| crystal | space group | system | method | remark | result | expt. |
|---|---|---|---|---|---|---|
| Sn17Ge6 | I-43m | - | r²SCAN | - | calculated density 5.05 g/cc; energy relative to the most stable decomposition products 117 meV per atom; energy of cohesion 3.30 eV per atom | - |
| Cs4SeCl2 | Cmmm | - | r²SCAN | - | G-modulus 4 GPa; elastic modulus 9 GPa | - |
| CoAl3O6 | R3, No. 146 | - | r²SCAN | - | V/N 8.5 A^3/atom | - |
| ZnNi3O4 | Pm-3m, No. 221 | temperature: 300, grain: 20, mass of: Zn, mass: 40.0 | Boltzmann equation in r²SCAN+U, with Zn's mass set to 40 | without scattering by spins | r2SCAN+U phonon thermal conductivity in the b direction at 300 K from the Boltzmann transport equation with one element's atomic mass changed 37.63 W/(m·K); r²SCAN+U Boltzmann transport lattice thermal conductivity κ_lat along c at 300 K with one element assigned a different mass 37.63 W/(m·K); r2SCAN+U mean phonon thermal conductivity κ_ph from the Boltzmann transport equation for 20 nm grains at 300 K with the mass of one atomic species altered 9.10 W/(m·K) | - |
| CuGeAsSe | R3m, No. 160 | - | phonons alone in r²SCAN, at 300 K | - | conduction-electron mean free path at 300 K calculated with r2SCAN plus any correction for spin-orbit interaction 15.5 nm; intrinsic (phonon-limited) resistivity ρ_e-ph at T = 300 K (r²SCAN plus SOC correction, if any) 58.92 μΩ·cm | - |
| antiperovskite Sc3InB | Pm-3m, No. 221 | - | r²SCAN | - | net magnetic moment μ 0.00 μ_B/atom | - |
| ThPtSn | F-43m, No. 216 | - | r²SCAN | - | bulk elastic modulus 117 GPa | - |
| Th2SiH2S | P-3m1, No. 164 | - | r²SCAN | - | bulk elastic modulus 102 GPa | - |
| Mg3ScTi15N20 | R3m | - | r²SCAN | - | width of the hyperbolic energy window 0.00 eV; C*_ab 15; L* 58; a* -8; CIELAB b* -12; smallest principal value of ħω_p 4.26 eV | - |
| Sn4Sb | C2/m | - | r²SCAN | - | r.m.s. velocity on the Fermi surface 11.84 10⁵ m/s; plasma frequency ω_p along a 8.41 eV; intraband plasma frequency for b-axis polarisation 7.90 eV; c-axis plasma frequency 8.23 eV | - |
| L12 Ni3Pt (111) surface | Pm-3m, No. 221 | - | r²SCAN | - | specific surface energy 1.86 J m-2 | - |
| CaTm5MgS8 | Immm, No. 71 | - | r²SCAN | - | difference in reflectivity between polarization directions at a wavelength of 555 nm 6 points | - |
| In5Ge5Si5AsP4 | Pmn2_1, No. 31 | - | r²SCAN+rVV10 | - | net magnetic moment μ 0.00 μ_B/atom | - |
| Ti2GaB2 | P-6m2, No. 187 | - | r²SCAN | - | ΔH_f -0.86 eV per atom | - |
| AgGaSi2P4 | I-42m, No. 121 | - | r²SCAN+rVV10 | - | calculated E_g^dir 0.90 eV | - |
| K2SnTe3 | Cmcm, No. 63 | - | r²SCAN | - | V/N 41.4 A^3/atom | K2SnTe3 (Cmce): volume 36.01 Å³/atom (170 K, diffraction) |
| Ca3IrO6 | R-3, No. 148 | - | r²SCAN | - | ΔH_f -2.36 eV per atom | - |
| KCdBr3 | R-3, No. 148 | - | r²SCAN | - | calculated E_g^dir 3.74 eV | - |
| AgHgInSe3 | C222_1, No. 20 | - | r²SCAN+rVV10 | - | calculated VBM–CBM gap 0.81 eV | - |
| DyFeB4 | P4/mmm, No. 123 | - | r²SCAN | - | calculated density 7.18 g/cc; energy relative to the most stable decomposition products 125 meV per atom; DOS(E_F) 0.27 per eV per atom | - |
| Sr4HgSi | P2_1/m, No. 11 | - | a learned potential, harmonic, on a structure that the potential relaxed and DFT didn't | - | wavenumber of the lowest-lying q = 0 optical phonon computed with an ML potential (negative for an unstable mode) 40 cm⁻¹; maximum phonon frequency at Γ from a machine-learned interatomic potential (no NAC) 201 cm⁻¹; lowest vibrational wavenumber among modes that double the unit cell (machine-learned force field, negative when imaginary) 22 cm⁻¹; largest imaginary phonon frequency from a machine-learning potential (given as negative, 0 if none) 0 cm⁻¹; highest phonon frequency from a machine-learned interatomic potential 205 cm⁻¹; average phonon frequency from a machine-learning interatomic potential 98 cm⁻¹ | - |
| D03 TaW3 (211) surface | - | - | r²SCAN | - | specific surface energy 3.67 J m-2 | - |
| Pd3PtHg4 | I4/mmm, No. 139 | - | r²SCAN | - | V/N 17.5 A^3/atom | - |
| CuBe2AlS4 | I-4, No. 82 | - | DD-r²SCANH with spin-orbit coupling | - | calculated VBM–CBM gap 3.91 eV | - |